First-principles data

- ZrSSe (Pmn2_1, No. 31): LDA calculated widest gap near the Fermi level 0.587 eV, calculated gap between filled and empty levels 0.587 eV; vs expt.: ZrSSe (alloy, P-3m1): band gap = 1.32 eV (optical absorption)
- RhCo2Al4 (R-3m, No. 166), neutral Al_i, 28 atoms per supercell, pure elements as reference: HSE06 (remark: doubtful: it includes the strain energy of another functional's geometry) formation energy -1.87 eV
- AlIn3O6 (Imm2): SevenNet-0 (machine-learned potential) highest zone-centre vibration of the computed cell 685.3 cm⁻¹
- Rb2NaIrCl6 (I4/m, No. 87), neutral Cl_i, 30-atom supercell: mTASK net spin moment of the cell 1 μB, largest spin moment on one atom 0.210 μB
- HfTi5Ga6 (Immm, No. 71), (001) facet, 17.9 Å thick: HISS work function 4.16 eV
- Ag2CuAl2 (R-3m, No. 166), (10-11) facet, 7.4 Å thick: HSE06 (remark: doubtful: it includes the strain energy of another functional's geometry) surface energy 1.00 J/m2
- MnNi3 (P63/mmc), (0001) surface, 4.0 Å film: r2SCAN largest spin moment on one atom 3.952 μB
- Co2NiAl (I-4m2, No. 119), neutral Ni_Co (site 2 of 2), 32-atom supercell: PBEsol mean outward shift of the defect site's first shell of neighbours 0.001 Å, largest shift of a host atom 0.020 Å